Computed values

At the r²SCAN+rVV10 level, RhIrTa2Te4 in P-1 shows a calculated band gap of 0.00 eV.

At the DD-r²SCANH with spin-orbit coupling level, chalcopyrite CuInS2 in I-42d shows a calculated band gap of 1.10 eV. In the lab, it shows a band gap of 1.5 eV (tetragonal, direct).

According to DFT (r2SCAN), In2WO6 in P321 has a shear modulus of 64 GPa and a modulus of elasticity in tension of 170 GPa.

According to DFT (r2SCAN), A15 Mo3Sn(210) has a workfunction of 4.35 eV.

At the r²SCAN+rVV10 level, CsY2Te3 in P-6m2 shows a bulk modulus B0 of 36 GPa.

According to DFT (r2SCAN), the (111) surface of ThZrSb in P4/nmm has a surface formation energy of 1.31 J/m2.

According to DFT (r2SCAN), the (001) surface of Nb2Ag2Hg7Pb5S4 in Pm has a surface formation energy of 0.25 J/m2.

At the DFT (r2SCAN) level, SmZnAsO in R-3m shows a formation energy of -2.02 eV atom⁻¹.

At the DFT (r2SCAN) level, Nb4WCN4 in Amm2 shows a density of 9.61 g cm⁻³, a formation energy ΔEcp relative to the most competing phases of 30 meV atom⁻¹, an E_coh per atom of 7.12 eV atom⁻¹ and a DOS at the Fermi level of 0.10 per eV per atom.

At the DFT (r2SCAN) level, the (100) surface of Os3Ir7Al11 in Cmmm (slab: large) shows a *CO adsorption energy ΔE from r2SCAN of -0.88 eV.

According to an optimally tuned hybrid (PBE-based), OsSbS in Fdd2 has a tuned fraction of short-range exact exchange of 13.9 % and a spread Ω of the Wannier function used in the optimal tuning of 4.73 Å².

According to RPBE, Ba3PbO in Imma has an E_ads(N) from RPBE of 0.42 eV.

According to PBEsol against the same mixture relaxed again, Sc18Hf4Zn41 in P3 (compare: mixture) has a formation energy with respect to competing phases (PBEsol) of 24 meV atom⁻¹.

According to r²SCAN, against HSE06's band edges, interstitial H in cubic BAs in F-43m has an EC − ED of 1.20 eV, a depth of the deepest CTL from the closest band edge of 0.75 eV, an acceptor level above the VBM of 1.09 eV and an E_f(H_i⁺, EF = E_VBM) of 2.42 eV.

At the DFT (PBEsol) level, Ti3MoGa4 in I4/mmm shows a shear modulus of 66 GPa and a modulus of elasticity in tension of 172 GPa.

According to DFT (r2SCAN), KLiAu in P4/nmm has a calculated band gap of 0.00 eV.

At the r²SCAN+D4 level, V4O9 in C2/m shows a V/N of 11.9 Å³ per atom. Experiment gives V4O9 (Pnma) a volume of 11.76 Å³/atom (diffraction).

At the hybrid DFT (HSE06) level, Gd2IrO6 in P2/c shows a calculated band gap of 1.94 eV.

At the hybrid DFT (HSE06) level, LiSr2Zn2GaN4 in P21 shows a calculated Eg^dir of 2.07 eV and a calculated band gap with SOC of 2.07 eV.

At the hybrid DFT (HSE06) level, Tl3InO6 in Ibca shows a net spin moment of 0.00 Bohr magnetons per atom.

At the r²SCAN+U level, Ag6Mn5AuF36 in P-1 shows a site magnetic moment (max.) of 2.48 Bohr magnetons, a magnetization of 0.19 T and an energy change from FM to the most stable non-FM ordering of -14 meV per magnetic atom.

According to DFT (r2SCAN), Mg5Ti2Nb2C3O6 in P-3m1 has a formation energy of -2.21 eV atom⁻¹.

According to DFT (r2SCAN), Rb3AlO3(10-1) in P-1 has a surface formation energy of 0.31 J/m2.

According to DFT (r2SCAN), Cs4MgS3 in P-1 has a net spin moment of 0.00 Bohr magnetons per atom.

According to DFT (r2SCAN), NaZr6Ta3Nb6N12S6 in P-62m has a formation energy of -1.49 eV atom⁻¹.

At the hybrid DFT (HSE06) level, Be2Si2C3 in I-4m2 shows a calculated Eg^dir of 1.04 eV.

At the r²SCAN+rVV10 level, KCa2Y2Mg2Co6Si6 in I4/mmm shows a mean specific surface energy of the Wulff polyhedron of 0.74 J/m2, an area fraction of the dominant facet family in the Wulff shape of 68 %, a flatness of the Wulff construction of 4.18, a crystal elongation from the Wulff construction of 1, a particle sphericity from the Wulff construction of 0.66 and an E_form (5 nm NP) of -0.371 eV atom⁻¹.

At the hybrid DFT (HSE06) level, Hf2ZrN4 in Cmcm shows a calculated band gap of 0.74 eV.

At the hybrid DFT (HSE06) level, Hf3TiO2(AsO4)4 in Cm shows a calculated band gap of 5.08 eV.

According to DFT (r2SCAN), the (0001) surface of PdTi8Ge4Te8 in R-3m has a workfunction of 4.83 eV.

According to r²SCANh, Cs4Cd6S9 in P1 has a formation energy of -1.01 eV atom⁻¹.

At the r²SCAN+U level, Na3VO4 in I-42m shows a density of 2.59 g cm⁻³ and a formation energy ΔEcp relative to the most competing phases of 22 meV atom⁻¹. In experiments on Na3VO4 (cubic), the density is 2.722 g/cm³.